r²SCAN+rVV10 predicts that the (112̄1) face of Li₂Rh₃Sn in P3̄m1 has a surface energy γ of 1.77 J m⁻².
DFT-HSE06 gives beta-CN₂Sr a calculated Eg of 4.43 eV.
DFT-PBEsol gives Ru₃SiY₂ in R3̄m a G of 44 GPa and a Young modulus of 122 GPa.
DFT-r2SCAN predicts that Al₃HO₅ in C2 has a ρ of 3.75 g/cc, an energy above the lowest-energy combination of other phases of 40 meV/atom and an atomization energy per atom of 5.94 eV/atom.
DFT-r2SCAN gives the (101̄6) face of AlB₄ScTa₂ in P6₃/mmc a vacuum work function of 4.19 eV.
DFT-r2SCAN predicts that Pb4Re6O19 in I23 has a ρ of 9.43 g/cc, an energy above the lowest-energy combination of other phases of -12 meV/atom, an atomization energy per atom of 5.38 eV/atom and a DOS at EF of 0.31 per eV per atom.
r²SCAN+rVV10 gives NiAs-type TeV a mean atomic volume of 22.5 Å³/atom. In experiments on TeV (P63/mmc), the volume is 20.61 Å³/atom (diffraction).
DFT-r2SCAN predicts that Li4Ca4Si2S5 in P-3m1 has a bulk modulus B of 54 GPa.
DFT-r2SCAN predicts that the (120) face of GeSbZr₆ in P4̄ (remark: perhaps lowered by a distortion) has a surface energy γ of 1.62 J m⁻².
DFT-r2SCAN gives Cu₅NaO₁₂V₂ in Pn3̄ a G of 78 GPa and a Young modulus of 208 GPa.
DFT-r2SCAN gives As₂B₄Ta₂Zr in Immm a mean atomic volume of 13.3 Å³/atom.
HSE06+D3 gives CdMgTe₂ in I4̄2d a calculated minimum direct band gap of 2.59 eV, a calculated band gap including spin-orbit coupling of 2.30 eV, a ρ of 4.96 g/cc and an energy above the lowest-energy combination of other phases of 36 meV/atom.
DFT-HSE06 gives Ba₈H₃₂La₆Se in R3̄ a calculated minimum direct band gap of 3.40 eV and a calculated band gap including spin-orbit coupling of 3.40 eV.
r²SCAN+rVV10 gives CsN₅Zr₄ in P6₃/mmc a Wulff-averaged surface energy of 0.63 J m⁻², a proportion of the equilibrium particle surface occupied by the dominant facet type of 79 % and an elongation ratio of the Wulff shape of 1.
DFT-HSE06 gives K₂O₇SrTa₂ in I4/mmm a calculated minimum direct band gap of 4.10 eV and a calculated band gap including spin-orbit coupling of 3.61 eV. Experiment gives K2O7SrTa2 (I4/mmm) an optical gap of 3.8 eV (roughly, at an unstated temperature, by diffuse reflectance, on a powder).
the study of a defect in DD-RSH-CAM (with r²SCAN's lattice and size correction) gives an oxygen vacancy defect (Vac_O) in bridgmanite (MgO₃Si) a donor ionization energy of the anion vacancy relative to the conduction band edge from DD-RSH-CAM of 4.30 eV, a DD-RSH-CAM acceptor transition level of the defect relative to the valence band maximum of 7.88 eV and a deepest defect level from the nearest band edge (DD-RSH-CAM) of 4.47 eV.
DFT-r2SCAN predicts that Cu₁₁O₃ in C2/c has a G of 15 GPa and a Young modulus of 43 GPa.
DFT-r2SCAN gives the (0001) surface of Ni2CuAl in P-3m1 (slab: large) a carbon adsorption energy calculated with the r²SCAN functional of 4.20 eV, a CH₃ adsorption energy (r2SCAN) of 0.60 eV and a r2SCAN adsorption energy of C relative to that of CH₃ of 3.60 eV.
DFT-r2SCAN gives InO₂Rb in R3̄m a bulk modulus B of 99 GPa.
DFT-r2SCAN gives KO₂Ti in R3̄m an E_f of -2.59 eV/atom.
DFT-HSE06 predicts that HfNNbO₃ in P2₁ has a calculated minimum direct band gap of 3.87 eV.
DFT-r2SCAN predicts that the (0001) face of InO₆ScSnZn in R3 has a surface energy γ of 1.52 J m⁻².
DFT-PBEsol gives Al₂Cu₆Ga₄Hf in Immm a total magnetic moment per atom of 0.00 Bohr magnetons per atom.
r²SCAN+rVV10 predicts that CdCl₂ in P3̄m1 has a calculated Eg of 4.19 eV. Experimentally, CdCl2 (phase not stated) has a band gap of 6.7 eV (35 K, approximate, onset of interband transition above exciton peak, reflectance).